DFT (r2SCAN) run on Li2Nd3In4 [C2/m, No. 12] finished: G = 35 GPa, Young's modulus = 86 GPa
DFT (r2SCAN) run on Tb2Zr2O7 [Fd-3m] finished: G = 98.3 GPa, Young's modulus = 250 GPa
r²SCAN with independent particles and HSE06's gap, where absorption reaches 1 per μm run on Al4SiC4 [Pnma], gap: HSE06, wavelength: 589, thickness: 500 (remark: 1.45 eV above the gap) finished: optical absorption edge taken at α = 1 μm⁻¹ = 3.49 eV
DFT (r2SCAN) run on CaMg4Pd2 [P4_2/mnm, No. 136] finished: total magnetic moment per atom = 0.00 Bohr magnetons per atom
r²SCAN+U run on Li4Fe7O12 [P2_1, No. 4] finished: G = 81 GPa, Young's modulus = 204 GPa
DFT-PBEsol run on HfZr3C2 [P-3m1, No. 164] finished: G = 57.4 GPa, Young's modulus = 149 GPa
DFT (r2SCAN) run on eta-Mo4Co2C finished: mean atomic volume = 12.7 Å^3/atom
DFT (r2SCAN) run on cubic barium tin oxide, spin-restricted finished: ΔE_f = -2.46 eV per atom
DFT (r2SCAN) run on ZrInSn [Cmcm], (131) surface finished: E_vac − E_F = 4.00 eV
diffusion Monte Carlo on cohesion (with LDA's fixed nodes) run on δ-yttrium sesquisulfide [P2_1/m, No. 11] finished: diffusion Monte Carlo cohesive energy = 5.95 eV per atom [experimental value: cohesive energy 5.91 eV per atom (heats of formation)]
r²SCAN+rVV10 run on BiGaS3 [P2_1/m, No. 11] finished: crystallographic density D_x = 4.86 g/cm3, E_hull (compound itself excluded from the hull) = 59 meV/atom, cohesive energy = 3.52 eV per atom
r²SCAN+rVV10 run on ScTe2 [P-3m1] finished: crystallographic density D_x = 5.50 g/cm3, E_hull (compound itself excluded from the hull) = 160 meV/atom, cohesive energy = 4.12 eV per atom, N(E_F) = 0.60 per eV per atom
Slack's formula on r²SCAN's elastic constants run on Ca2RuH6 [Fm-3m, No. 225] finished: Slack-model lattice thermal conductivity κ_L at 300 K = 11.3 W/m-K
DFT (r2SCAN) run on CaPtO3 [Cmcm], (010) surface finished: specific surface energy = 1.66 J m⁻²
DFT (r2SCAN) run on Pd3Te8 [R-3m, No. 166] finished: total magnetic moment per atom = 0.00 Bohr magnetons per atom
DFT (r2SCAN) run on Pt2HfSi [Cmcm], (112) surface finished: specific surface energy = 1.66 J m⁻²
DFT (r2SCAN) run on BaAuO2 (110) [C2/m, No. 12] finished: IP = 2.72 eV
DFT (r2SCAN) run on Ti3AlO [Cmcm, No. 63] finished: G = 88 GPa, Young's modulus = 223 GPa
DFT (r2SCAN) run on B2 OsAl finished: ΔE_f = -0.44 eV per atom [experimental value: formation enthalpy -0.399 eV/atom (powder, direct synthesis calorimetry)]
GW (G0W0 from r²SCAN) run on Mg4CdS5 [R3m, No. 160] finished: computed band-gap energy = 3.93 eV
r²SCAN+rVV10 run on Li6MoN4 [P4_2/nmc, No. 137] finished: total magnetic moment per atom = 0.00 Bohr magnetons per atom
r²SCAN+rVV10 run on Ga4SbAs3 [P-43m, No. 215] finished: mean atomic volume = 23.9 Å^3/atom
r²SCAN+rVV10 run on CdGaSbS [Pmn21], (010) surface finished: IP = 4.64 eV
r²SCAN+U run on Zn3MnFe8O16 [P-4m2] finished: largest local moment = 4.01 μ_B, J_s = 0.00 T, energy of the lowest non-ferromagnetic order relative to the ferromagnetic state = -64 meV per magnetic atom
diffusion Monte Carlo on cohesion (with LDA's fixed nodes) run on CsYBeTe3 [Cmcm] finished: diffusion Monte Carlo cohesive energy = 3.882 eV per atom
r²SCAN+rVV10 run on Ti3Zn2Ga [P4/mmm] finished: computed band-gap energy = 0.00 eV
DFT (r2SCAN) run on dipotassium monofluorophosphate [Pnma, No. 62] finished: mean atomic volume = 16.1 Å^3/atom [experimental value: volume 16.29 Å³/atom (diffraction)]
DFT (r2SCAN) run on half-Heusler ThRhSb finished: relative total energy ΔE of the PbFCl-type polymorph = 208 meV/atom
hybrid DFT (HSE06) run on Ba2AgO3 [Immm] finished: computed smallest valence-to-conduction band separation at the same k-point = 1.31 eV
hybrid DFT (HSE06) run on pyrochlore gadolinium zirconate finished: computed smallest valence-to-conduction band separation at the same k-point = 4.71 eV
DFT (r2SCAN) run on MnFe2Ga3 [P4/mmm] finished: ΔE_f = -0.13 eV per atom
r²SCAN+U+rVV10 run on CaV3O8 [C2/m] (remark: the magnetic order is undecided) finished: largest local moment = 0.77 μ_B, J_s = 0.07 T, energy of the lowest non-ferromagnetic order relative to the ferromagnetic state = 0.0 meV per magnetic atom